tetragonal intermetallic Ta<sub>5</sub>Cr<sub>4</sub> (I4/mmm); OFR2; density of states within about 0.2 eV of the Fermi energy: 0.892 states/eV per atom
cubic tantalum tungsten carbide (Ta<sub>3</sub>WC<sub>4</sub>) (Pm-3m); DFT-PBEsol; density of states within about 0.2 eV of the Fermi energy: 0.345 states/eV per atom
Ta2IrAl5 (C2/m), +1.2% uniaxial strain along [010]; r2SCAN+SOC; density of states within about 0.2 eV of the Fermi energy: 0.487 states/eV per atom
W2VS5Te (P3m1); SCAN+rVV10; density of states within about 0.2 eV of the Fermi energy: 0.155 states/eV per atom; spin polarization near E<sub>F</sub>: -62.97 %; maximum local spin moment: 0.974 Bohr magnetons
trigonal lanthanum erbium silver silicide (LaErAg<sub>2</sub>Si<sub>2</sub>) (P-3m1); DFT-PBEsol; density of states within about 0.2 eV of the Fermi energy: 1.389 states/eV per atom; spin polarization near E<sub>F</sub>: -82.47 %; maximum local spin moment: 2.570 Bohr magnetons
NiAg6Al (P4/mmm); DFT (LDA); density of states within about 0.2 eV of the Fermi energy: 0.435 states/eV per atom
tetragonal zinc vanadium selenide (Zn<sub>2</sub>VSe<sub>4</sub>) (I-4), -1.2% (001) biaxial strain; DFT-PBEsol; density of states within about 0.2 eV of the Fermi energy: 0.419 states/eV per atom; spin polarization near E<sub>F</sub>: 99.82 %; maximum local spin moment: 1.060 Bohr magnetons; E<sub>strain</sub>: 1.139 meV per atom; mean biaxial stress (tension positive): -0.587 GPa
hexagonal magnesium nickel palladium germanide (Mg<sub>4</sub>NiPdGe<sub>2</sub>) (P-6m2); SG4; density of states within about 0.2 eV of the Fermi energy: 0.299 states/eV per atom
orthorhombic Al<sub>2</sub>In<sub>3</sub>N<sub>3</sub>Sb<sub>2</sub> (Imm2); AM05; density of states within about 0.2 eV of the Fermi energy: 0.185 states/eV per atom
tetragonal plutonium selenide (PuSe<sub>2</sub>) (P4/nmm), +1% (001) biaxial strain; PBEsol+SOC; density of states within about 0.2 eV of the Fermi energy: 1.988 states/eV per atom; maximum local spin moment: 4.651 Bohr magnetons; maximum absolute local orbital moment: 2.496 Bohr magnetons
D019 Fe3Ge (P63/mmc), +2.4% uniaxial strain along [0001]; DFT-PBEsol; density of states within about 0.2 eV of the Fermi energy: 0.701 states/eV per atom; spin polarization near E<sub>F</sub>: -26.19 %; maximum local spin moment: 2.103 Bohr magnetons; E<sub>strain</sub>: 5.855 meV per atom; uniaxial tensile stress (negative in compression): 6.800 GPa; vs measured: unstrained Fe3Ge (hexagonal kagome, Mn3Sn type, P63/mmc): ordered moment 2 μB (for Fe)
tetragonal intermetallic Hf<sub>3</sub>Ga<sub>2</sub> (P4/mbm); DFT-PBEsol; density of states within about 0.2 eV of the Fermi energy: 1.030 states/eV per atom
Rb3N (Pm-3m); DFT-r2SCAN; density of states within about 0.2 eV of the Fermi energy: 1.492 states/eV per atom; average Fermi velocity: 1.669 10⁵ m/s
rhombohedral intermetallic BaMgAgGa (R3m), +2.4% uniaxial deformation along [0001]; LAK; density of states within about 0.2 eV of the Fermi energy: 0.602 states/eV per atom; average Fermi velocity: 3.882 10⁵ m/s
orthorhombic cobalt gallium boride (Co<sub>3</sub>Ga<sub>2</sub>B<sub>2</sub>) (Cmmm); HISS; density of states within about 0.2 eV of the Fermi energy: 0.306 states/eV per atom
trigonal Mo<sub>2</sub>NbS<sub>3</sub>Se<sub>3</sub> (P3m1), +0.5% uniaxial deformation along [1-100]; r2SCAN+rVV10; density of states within about 0.2 eV of the Fermi energy: 0.304 states/eV per atom
orthorhombic intermetallic Mo<sub>2</sub>RhCo<sub>5</sub> (Amm2); DFT-HSE06; density of states within about 0.2 eV of the Fermi energy: 0.518 states/eV per atom; spin polarization near E<sub>F</sub>: 3.70 %; maximum local spin moment: 1.891 Bohr magnetons
rhombohedral intermetallic Sc<sub>2</sub>Mn<sub>3</sub>Ga (R-3m), external pressure of 5 GPa; DFT-PBEsol; density of states within about 0.2 eV of the Fermi energy: 0.807 states/eV per atom
tetragonal RuTa, external pressure of 12 GPa; DFT-r2SCAN; density of states within about 0.2 eV of the Fermi energy: 0.896 states/eV per atom; average Fermi velocity: 5.332 10⁵ m/s
L12 Pt<sub>3</sub>Fe, +0.8% (001) biaxial strain; DFT-PBEsol (remark: not the ground state); density of states within about 0.2 eV of the Fermi energy: 1.197 states/eV per atom; average Fermi velocity: 3.030 10⁵ m/s; spin polarization near E<sub>F</sub>: -42.26 %; maximum local spin moment: 3.205 Bohr magnetons; E<sub>strain</sub>: 1.784 meV per atom; mean biaxial stress (tension positive): 2.491 GPa; vs measured: unstrained Pt3Fe (Cu3Au type, Pm-3m): ordered moment 3.3 μB (for Fe, 0 K, saturation moment)
monoclinic intermetallic PtCu<sub>2</sub>Al<sub>4</sub> (C2/m); DFT-HSE06 (remark: doubtful: the k-mesh, or the interpolation on it, may be too coarse); density of states within about 0.2 eV of the Fermi energy: 0.287 states/eV per atom
tetragonal intermetallic Ni<sub>3</sub>Ga (I4/mmm), -1.5% uniaxial deformation along [110]; r2SCAN+rVV10+SOC (remark: doubtful: the average over energy may be far from the value at the Fermi level itself, and can even change the other way); density of states within about 0.2 eV of the Fermi energy: 1.316 states/eV per atom
gamma′-Co<sub>3</sub>Ta, -3% uniaxial deformation along [111]; rMS-RPBEl; density of states within about 0.2 eV of the Fermi energy: 0.651 states/eV per atom; average Fermi velocity: 3.082 10⁵ m/s; E<sub>strain</sub>: 16.36 meV per atom; uniaxial tensile stress (negative in compression): -14.95 GPa
TiAl3-type Pd3In (I4/mmm), +3% uniaxial strain along [100]; DFT (LDA); density of states within about 0.2 eV of the Fermi energy: 0.406 states/eV per atom; average Fermi velocity: 6.340 10⁵ m/s